Computed values

Task: estimate the r2SCAN meta-GGA result for MoNb2B2(110) (space group No. 127).
Answer: specific surface energy 3.53 J/m2

Q: What does r2SCAN meta-GGA give for a dilute Si impurity in SnZr6Mg (space group No. 187)?
A: The dilute heat of solution of Si is -1.41 eV, the enthalpy of solution of Si at saturation is 1.31 eV and the V(cell with one Si solute) − V(pristine cell) is -10.5 Å3.

Q: What does r2SCAN+rVV10 give for VIn31Te16S32 (space group No. 8)?
A: The mean atomic volume is 30.8 Å^3/atom.

Task: estimate the r2SCAN meta-GGA result for AlTiZr(11-20) (space group No. 194).
Answer: E_vac − E_F 4.20 eV

Task: estimate the r2SCAN meta-GGA result for Sc8PtAu2 (space group C2/m).
Answer: lowest antisite pair formation energy 0.18 eV

Task: estimate the r2SCAN meta-GGA result for olivine-type Mn2SiS4.
Answer: mean atomic volume 19.7 Å^3/atom
When Mn2SiS4 (Pnma) is measured, the volume is 20.00 Å³/atom (diffraction).

Q: What does HSE06 hybrid DFT give for AlInSe3 (space group No. 169)?
A: The computed direct band gap is 2.72 eV.

Q: What does r2SCAN meta-GGA give for Ga2La4O9(20-1) (space group No. 14)?
A: The specific surface energy is 1.02 J/m2.

Task: estimate the r2SCAN meta-GGA result for K2TeO4 (space group I4/mmm) (no spin).
Answer: density 4.30 g/cc and cohesive energy 3.73 eV/atom

Q: What does r2SCAN meta-GGA give for CsCl-type MgY?
A: The density is 3.39 g/cc, the ΔE vs. competing phases is -25 meV/atom, the cohesive energy is 3.03 eV/atom and the N(E_F) is 1.20 per eV per atom.

Task: estimate the r2SCAN meta-GGA result for a neutral aluminum vacancy in chalcopyrite AlCuTe2.
Answer: total magnetic moment change ΔM upon vacancy formation 0.00 μ_B

Task: estimate the r2SCAN meta-GGA result for interstitial Cl in Rh7B3 (space group P63mc).
Answer: volume change on inserting one Cl atom 20.4 Å3 and net cell magnetic moment change ΔM for one added Cl atom 7.65 μ_B

Task: estimate the optB86b-vdW result for Cu4ZrTe4 (space group I-42m).
Answer: elongation of the equilibrium morphology 1, equilibrium crystal shape (ECS) flatness 1.04, average surface energy γ_avg of the Wulff particle 0.59 J/m2, ΔE_f (5 nm particle) -0.166 eV/atom and equilibrium crystal shape (ECS) sphericity Ψ 0.94

Task: estimate the HSE06 hybrid DFT result for CuNd2CsS4 (space group No. 63) (remark: 4f levels left out).
Answer: computed band-gap energy 1.89 eV

Task: estimate the r2SCAN meta-GGA result for LiBa2ScO4 (space group P4/mmm).
Answer: computed band-gap energy 2.31 eV

Q: What does r2SCAN meta-GGA give for GaZr3C (space group No. 63)?
A: The elongation of the equilibrium morphology is 1.04, the equilibrium crystal shape (ECS) flatness is 1.138, the dominant facet family's share of the equilibrium crystal shape (ECS) area is 29 %, the average surface energy γ_avg of the Wulff particle is 1.97 J/m2, the ΔE_f (5 nm particle) is -0.501 eV/atom and the equilibrium crystal shape (ECS) sphericity Ψ is 0.94.

Task: estimate the r2SCAN meta-GGA result for ThZnAsN (space group P4/nmm) (no spin).
Answer: computed band-gap energy 0.67 eV

Task: estimate the r2SCAN meta-GGA result for GaPtSc (space group No. 62).
Answer: mean atomic volume 17.3 Å^3/atom

Task: estimate the r2SCAN+rVV10 result for NbTi2Si2 (space group No. 127).
Answer: magnetization M 0.00 μB per atom

Task: estimate the HSE06 hybrid DFT result for AlIn3O6 (space group No. 206).
Answer: ΔE_f -1.94 eV/atom

Q: What does RPBE give for Co2Ge(210) (space group No. 62)?
A: The H adsorption energy (RPBE) is -0.54 eV.

Task: estimate the r2SCAN meta-GGA result for WTa4 (space group No. 87).
Answer: G 76 GPa and Young modulus 204 GPa
In the lab, Ta0.8W0.2 (alloy, Im-3m) shows a Young's modulus of 269 GPa (polycrystal, powder metallurgy, read from smoothed curve).

Task: estimate the r2SCAN+rVV10 result for Ni3Mg2Si Laves phase(0001) (non-spin-polarized).
Answer: specific surface energy 2.14 J/m2

Q: What does r2SCAN meta-GGA give for NiZr2Ge(100) (space group No. 11) (non-spin-polarized)?
A: The E_vac − E_F is 3.34 eV.